Simulation summary

Calculations on HoVO4 (space group I41/amd) with revTPSS yield a K0 of 137 GPa. In the lab, HoVO4 (I41/amd) shows a bulk modulus of 143 GPa (powder, high-pressure X-ray diffraction in argon).

With rVV10, we obtain for YbVO4 (space group I41/amd) a magnetization M of 0.17 Bohr magnetons per atom.

With LAK, we obtain for 1T-PtS2 a volume of 20.8 Å³/atom. Experiment gives PtS2 (P-3m1) a volume of 18.26 Å³/atom (diffraction).

Calculations on Heusler Ru2MnSi with optB88-vdW yield a volume of 12.9 Å³/atom.

With optB88-vdW, we obtain for Bi2WO6 (space group Pca21) a formation energy of -1.93 eV per atom. When it is measured, the formation enthalpy is -1441 kJ/mol (oxide-melt solution calorimetry).

With HSE06 with spin-orbit coupling, we obtain for cubic AlSb (space group #216) (using the r2SCAN-rVV10 relaxed structure) a calculated bandgap energy of 1.54 eV. When AlSb (F-43m) is measured, the band gap is 1.6 eV (zincblende, 0 K).

With LDA, we obtain for brown phase BaNd2CuO5 (remark: 4f moments left out) a μ_spin(Cu) of 0.53 Bohr magnetons.

Calculations on hexagonal SrFe12O19 (space group #194) with B3LYP yield a calculated bandgap energy of 2.69 eV. Measurements on SrFe12O19 (P63/mmc) find a smallest direct gap of 1.7 eV.

Calculations on hP12-WB2 with r²SCAN+D4 yield a volume of 9.1 Å³/atom. In experiments on it, the volume is 8.91 Å³/atom (diffraction).

With r2SCAN, we obtain for tetragonal TbB4 (space group #127) an orientation-averaged shear modulus G of 153 GPa, an isotropic modulus of elasticity E of 360 GPa, an isotropic transverse contraction ratio of 0.178, a c11 of 464 GPa, a c12 of 76.1 GPa and a c33 of 457 GPa.

Calculations on ferroelectric Sn2P2S6 with SCAN yield an a-axis length of 6.587 Å, a unit-cell edge length b of 7.558 Å, a unit-cell parameter c of 11.717 Å and a lattice angle β of 123.86 degrees. In the lab, Sn2P2S6 (Pc) shows a = 6.529, b = 7.485, c = 11.317 Å (on the paper's own axes).

With r²SCAN+D4, we obtain for B2 ScAl (space group #221) an a-axis length of 3.358 Å. Experiment gives it a = 3.45 Å (CsCl type, 298 K).

Calculations on YAlO3 (space group Pnma) with BEEF-vdW yield a c33 of 359 GPa, a c44 of 133 GPa and a c66 of 155 GPa.

With r2SCAN, we obtain for Cs2AgBiBr6 (space group Fm-3m) a K0 of 25 GPa. Measurements on Cs2AgBiBr6 (Fm-3m) find a bulk modulus of 27.3 GPa.

With B3LYP, we obtain for cubic PrFe4P12 (space group #204) a volume of 14.5 Å³/atom. Experiment gives it a volume of 14.03 Å³/atom (diffraction).

Calculations on orthorhombic LiGaO2 (space group #33) with optB86b-vdW yield a volume of 10.9 Å³/atom. In the lab, LiGaO2 (Pna21) shows a volume of 10.75 Å³/atom (diffraction).

Calculations on huntite-type YAl3(BO3)4 with revPBE yield a formation energy of -2.65 eV per atom.

Calculations on chrysoberyl (BeAl2O4) with r²SCAN+rVV10 yield a static dielectric constant κ of 8.7. Experiment gives it a static permittivity of 8.93 (chrysoberyl).

Calculations on Na2Zn3(SeO3)4 (space group C2/c) (on the r2SCAN structure) with HISS yield a calculated bandgap energy of 5.76 eV.

With PBE, we obtain for cubic LaRu4P12 (space group #204) an orientation-averaged shear modulus G of 100 GPa, an isotropic modulus of elasticity E of 249 GPa, an isotropic transverse contraction ratio of 0.246, a c11 of 291 GPa, a c12 of 99.3 GPa and a c13 of 99.3 GPa.

With vdW-DF3-opt2, we obtain for rock-salt CsF (space group #225) a calculated bandgap energy of 5.34 eV. In experiments on it, the band gap is 10.0 eV.

With LDA, we obtain for half-Heusler MnPtSn (space group #216) a magnetization M of 1.10 Bohr magnetons per atom. In experiments on it, the saturation moment per atom is 1.17 μB (ground state).

With RPBE, we obtain for trigonal Sr5Nb4O15 (space group #165) an optical dielectric constant of 4.76.

Calculations on B1 RbCl with vdW-DF3-opt2 yield a formation energy of -2.13 eV per atom. In experiments on it, the formation enthalpy is -430.5 kJ/mol (298 K).